Calculated properties

PBE+D3 predicts that Ga4TeSe2S (space group R3m) has a calculated E_gap of 0.62 eV.

r2SCAN meta-GGA predicts that CdGa2S4 (space group Fd-3m) has a conduction-band effective mass of 0.47 mₑ. When CdGa2S4 (I-4) is measured, the electron mass is 0.21 m_e (single crystal, along c, 10 K, analysis of measured exciton spectra).

r2SCAN meta-GGA gives Ca2HfZrO6 (space group Fm-3m) (3 GPa) a conduction-band effective mass of 0.52 mₑ.

HSE06@PBE predicts that GeO2 (space group I-4m2) (+2% isotropic strain within the (100) plane) has a calculated E_gap of 5.18 eV. Experimentally, unstrained GeO2 (rutile, P42/mnm) has a band gap of 4.68 eV.

optB88-vdW predicts that FeCoPtNi (space group Pmmm) has a ΔHf of -0.13 eV per atom.

r2SCAN+rVV10 predicts that FeIr3 (space group Pm-3m) (remark: not the ground state) has a DOS within ~0.2 eV of EF of 0.829 states/eV per atom, a spin polarisation near the Fermi level of 25.16 %, a G_VRH of 165.1 GPa, a Hill Young's modulus EH of 422.7 GPa, an elastic tensor component C11 of 462.1 GPa and an elastic tensor component C12 of 249.8 GPa.

DFT-LDA gives InSbSe3 (space group R3m) (lattice parameters set to BiSbSe3 values) (remark: without LO-TO splitting) a maximum zone-center phonon frequency (no LO-TO splitting) of 197 cm-1.

GGA-PBE predicts that TiO2 (space group Pnma) has a V/N of 17.0 Å3/atom. As measured, TiO2 (P42/mnm) has a volume of 10.40 Å³/atom (diffraction).

MACE-MPA-0 (machine-learned potential) predicts that PbMoO2S (space group P4/mmm) has a G_VRH of 51.82 GPa, a Hill Young's modulus EH of 133.5 GPa, an elastic tensor component C11 of 266.0 GPa, an elastic tensor component C12 of 165.5 GPa, an elastic tensor component C13 of 26.24 GPa and an elastic tensor component C33 of 119.5 GPa.

GGA-PBE predicts that SnGe6Pb (space group Pm) (+2% biaxial strain in (100), no Poisson relaxation) (remark: doubtful) has a DOS within ~0.2 eV of EF of 0.125 states/eV per atom.

AM05 gives HfSi4CGe4 (space group R3m) a DOS within ~0.2 eV of EF of 0.510 states/eV per atom.

GGA-PBE predicts that InGa2AlP4 (space group Pm) has a V/N of 22.2 Å3/atom.

GGA-PBEsol gives ordered Sn0.2Ge0.1Si0.7 (space group Imm2) (strained +1.5% in shear between [001] and [100]) an E_strain of 0.887 meV/atom and a shear stress σs of 0.831 GPa.

PET-OMat-S (machine-learned potential) gives ordered Ga0.6Al0.4N (space group R3m) (+0.75% isotropic strain within the (0001) plane) a V/N of 11.4 Å3/atom.

PET-MAD-S 1.6 (machine-learned potential) gives ordered Cd0.5Hg0.5Se (space group C2) a V/N of 26.0 Å3/atom.

r2SCAN meta-GGA gives CrWVO6 (space group P-421m) (+2.4% isotropic strain within the (001) plane) a net magnetic moment μ of 0.56 μB per atom.